When Nb2 Ta1 W3 in P4/mmm is calculated with PET-MAD-S 1.6 (machine-learned potential), the volume is 17.0 Å³ per atom. When Al1 Ga1 In1 Zr1 in Pmmm is calculated with r2SCAN+SOC, the volume is 18.9 Å³ per atom. We ran HISS+SOC on Au1 Cl2 K1 in P6₃/mmc and found that its volume is 38.5 Å³ per atom. When Al1 In1 P1 Sb1 in P222₁ is calculated with DFT (LDA), the volume is 26.3 Å³ per atom. We ran hybrid DFT (HSE06) on Cu1 Pt4 in I4/m (biaxially strained by -0.8% in the (001) plane) and found that its volume is 14.5 Å³ per atom. We ran DFT (r2SCAN) on thorianite (ThO₂) (at a pressure of 12 GPa) and found that its volume is 13.9 Å³ per atom. In the lab, ThO2 (Fm-3m) at ambient pressure shows a volume of 14.57 Å³/atom (diffraction). We ran DFT (LDA) on C4 Ge2 Pb3 Sn3 in Cm and found that its volume is 19.5 Å³ per atom. When Ag1 Ga1 Mg1 S3 in Cm is calculated with optPBE-vdW, the volume is 22.7 Å³ per atom. We ran HISS on Mo1 Si8 V1 W2 in Cmmm and found that its volume is 12.9 Å³ per atom. We ran mBEEF on Nb3 Rh1 in Fm3̄m and found that its volume is 16.4 Å³ per atom. In experiments on Nb3 Rh1 (Pm-3n), the volume is 16.73 Å³/atom (diffraction). We ran PET-OMat-S (machine-learned potential) on Co2 In1 Sc1 in Cmmm and found that its volume is 15.0 Å³ per atom. When wurtzite CdSe in P6₃mc is calculated with DFT-PBEsol, the volume is 28.1 Å³ per atom. Experimentally, it has a volume of 28.05 Å³/atom (diffraction). When thortveitite-type Sc₂Ge₂O₇ (biaxially strained by +1.5% in the (100) plane) is calculated with MACE-MPA-0 (machine-learned potential), the volume is 13.0 Å³ per atom. When Pt5In in C2/m is calculated with hybrid DFT (HSE06), the volume is 15.8 Å³ per atom. We ran hybrid DFT (HSE06) on Sr3CaSe4 in Cmmm and found that its volume is 29.7 Å³ per atom. We ran DFT (r2SCAN) on PdAl in Pmmn and found that its volume is 14.7 Å³ per atom.